DFT results

La6MgIn (P4/mmm)
functional: r2SCAN
largest atom-resolved magnetic moment: 0.37 Bohr magnetons
saturation magnetization: 0.03 T
Fermi-level spin polarization magnitude: 17 %

GaN (R3m)
functional: r2SCAN
crystallographic density D_x: 6.09 g/cm^3
E_hull (compound itself excluded from the hull): -622 meV atom⁻¹
cohesive energy of the solid: 4.44 eV/atom
experimental value: GaN (P63mc): cohesive energy 206 kcal/mol (four-coordinate structure); GaN (wurtzite, P63mc): density 6.085 g/cm³

Ir2Ba3O9 (R3m)
functional: r2SCAN
shear modulus: 34 GPa
tensile modulus: 87 GPa

Nb4Ga4Sr7BaO24 (P-43m)
functional: PBE0
remark: without LO-TO splitting
ω_max(Γ): 859 1/cm

ZrGeO4 (I4_1/amd)
functional: r2SCAN
bulk modulus B: 212 GPa
experimental value: ZrGeO4 (I41/a): bulk modulus 238 GPa (high-pressure angle-dispersive powder X-ray diffraction)

Al5Ni4Mn7 (P-43m)
functional: r2SCAN
bulk modulus B: 120 GPa

GaSc3N (Pm-3m), (310)-oriented surface
functional: r2SCAN
γ_surf: 1.81 J/m2

CdSn2O5 (Cmcm)
functional: HSE06
calculated direct gap E_g^dir: 2.32 eV
crystallographic density D_x: 6.38 g/cm^3
E_hull (compound itself excluded from the hull): 73 meV atom⁻¹

Mg3ScB8 (P6/mmm)
functional: r2SCAN
r2SCAN square-wire resistivity ρ (w = 8 nm, T = 300 K): 18.7 micro-ohm cm

AlP (P63mc)
functional: r2SCAN+rVV10
formation energy from the elements: -0.73 eV/atom
experimental value: AlP (F-43m): formation enthalpy -39.8 kcal/mol, or -0.863 eV/atom (298 K)

Y4CON2 (R-3m)
functional: r2SCAN
largest atom-resolved magnetic moment: 0.27 Bohr magnetons
saturation magnetization: 0.02 T
energy change from FM to the most stable non-FM ordering: 20 meV per magnetic atom

CuBaO2 (Cmcm)
functional: r2SCAN+U
calculated Kane energy parameter of the lowest vertical band-to-band transition: 0.00 eV
calculated energy of the absorption threshold above the fundamental gap: 0.03 eV
589 nm birefringence: 1.238
n at 589 nm: 2.37

PdLi3 (Fm-3m)
functional: r2SCAN
formation energy from the elements: -0.26 eV/atom

AuLaO2 (R-3m)
functional: HSE06
calculated direct gap E_g^dir: 3.82 eV

Al2BeSe4 (Pmn2_1)
functional: r2SCAN+rVV10
crystallographic density D_x: 4.02 g/cm^3
E_hull (compound itself excluded from the hull): 5 meV atom⁻¹
cohesive energy of the solid: 4.15 eV/atom

AlCo2Si (Fm-3m)
functional: r2SCAN
net magnetization: 0.31 μB/atom

AuScS2 (R-3m)
functional: HSE06
cell volume per atom: 23.0 Å³ per atom

GaPdLi (P-3m1), (10-13)-oriented surface
functional: r2SCAN
γ_surf: 1.05 J/m2

Al4GaAs5 (R3m)
functional: r2SCAN+rVV10
crystallographic density D_x: 4.04 g/cm^3
E_hull (compound itself excluded from the hull): 3 meV atom⁻¹
cohesive energy of the solid: 3.90 eV/atom

Bi2SnIn2 (C2/m)
functional: r2SCAN+rVV10
cell volume per atom: 29.1 Å³ per atom

HgLiAsS4 (I-4), start: r²SCAN
functional: GW (G0W0 from r2SCAN)
calculated E_gap: 3.14 eV

Be2Si5H10 (P-1)
functional: r2SCAN
formation energy from the elements: 0.00 eV/atom

BeZnSi2N4 (P2_1)
functional: HSE06
calculated direct gap E_g^dir: 6.04 eV
crystallographic density D_x: 4.16 g/cm^3
E_hull (compound itself excluded from the hull): 43 meV atom⁻¹

HgSO4 (Cmcm)
functional: G0W0 from r2SCAN
calculated E_g (G0W0, target gap for shifting the spectrum): 3.97 eV
calculated fundamental band gap from G₀W₀: 3.97 eV
experimental value: HgSO4 (Pmn21): band gap 4.13 eV (298 K, UV-Vis-NIR transmittance)

MgAg2Te2 (P4_2/nmc)
functional: HSE06 with spin-orbit coupling where it matters, over all directions
average electron effective mass: 0.13 m₀

Li3CrO4 (P2/c)
functional: r2SCAN+U
cell volume per atom: 8.2 Å³ per atom

InTaRu2 (Fm-3m), temperature: 300
functional: Boltzmann equation in r2SCAN+rVV10
remark: without scattering by electrons
mean phonon thermal conductivity κ_ph at 300 K calculated using r2SCAN with van der Waals corrections: 24.2 W/m·K
κ_lat along the lowest-conductivity axis (T = 300 K, BTE, r²SCAN): 24.19 W/m·K
ratio of maximum to minimum directional lattice thermal conductivity at 300 K from the Boltzmann transport equation with the r2SCAN functional: 1.00

HgBiBa2O6 (Fm-3m)
functional: r2SCAN+rVV10
calculated E_gap: 0.00 eV

AlNaGe5 (P1)
functional: HSE06
calculated direct gap E_g^dir: 1.09 eV

ThAsH (P-6m2), temperature: 300, mass of: As, mass: 30.0
functional: Boltzmann equation in r2SCAN, with As's mass set to 30
average lattice thermal conductivity at 300 K (BTE, r2SCAN) with the atomic mass of one element changed: 33.39 W/m·K
phonon thermal conductivity κ_ph in the highest-κ direction at 300 K, from the Boltzmann equation with r2SCAN and a modified mass for one element: 35.17 W/m·K
r2SCAN BTE phonon thermal conductivity κ_ph in the direction of poorest heat conduction at 300 K, with one element assigned a different mass: 29.82 W/m·K
ratio of κ_ph along the most conductive direction to that along the least conductive at 300 K with one element assigned a different mass (Boltzmann transport, r²SCAN meta-GGA): 1.18
isotopically pure average lattice thermal conductivity at 300 K (r2SCAN, BTE, one element's mass changed): 33.42 W/m·K
mean relative phonon linewidth at 300 K (BTE, r2SCAN, one element's mass changed): 0.47 %

AlAg11Ca (C2/m)
functional: r2SCAN
formation energy from the elements: -0.09 eV/atom

Tl2In (I4/mmm)
functional: optB86b-vdW
cell volume per atom: 29.0 Å³ per atom